[DFT (r2SCAN)] Be2Hg3S5 in #160: cell volume per atom = 21 Å3/atom
[DFT (PBEsol)] MoFe2Pt3 in P4/mmm, -1.6% biaxial strain in the (001) plane: cell volume per atom = 14 Å3/atom
[rev-vdW-DF2] Sn2TeS6 in #162: cell volume per atom = 24 Å3/atom
[DFT (PBEsol)] AcCd2BiO6 in R3: cell volume per atom = 15 Å3/atom
[hybrid DFT (HSE06)] BaPt3Cu2 in P6/mmm, -1.2% uniaxial strain along [0001]: cell volume per atom = 18 Å3/atom
[DFT (r2SCAN)] Hf4C2AsSe in P-6m2: cell volume per atom = 16 Å3/atom
[MS1] ScKSe2 in #127: cell volume per atom = 30 Å3/atom
[hybrid DFT (HSE06)] Mg2Hf2SnO8 in C2/m: cell volume per atom = 13 Å3/atom
[SevenNet-0 (machine-learned potential)] cobalt distannide (CoSn2) in #140: cell volume per atom = 19 Å3/atom; vs experiment: volume 18.42 Å³/atom (diffraction)
[DFT (r2SCAN)] ZrNbFe2Ir2Ga2 in P-4m2: cell volume per atom = 15 Å3/atom
[DFT (r2SCAN)] Zr5MnSb3 in P63/mcm, spins ferromagnetic: cell volume per atom = 21 Å3/atom
[DFT (PBEsol)] Ca2Ir4InGe3 in P-4m2, -1.2% uniaxial strain along [001]: cell volume per atom = 18 Å3/atom
[rev-vdW-DF2] Cs2PoI6 in #225: cell volume per atom = 46 Å3/atom; vs experiment: volume 45.52 Å³/atom (diffraction)
[DFT (r2SCAN)] Pb3CdZr5 in #193, -1% biaxial strain in the (0001) plane: cell volume per atom = 22 Å3/atom
[PET-OMat-S (machine-learned potential)] ordered In0.25Ga0.75As0.25Sb0.75 in #38: cell volume per atom = 30 Å3/atom
[PET-MAD-S 1.6 (machine-learned potential)] RaPdCl6 in R-3m: cell volume per atom = 27 Å3/atom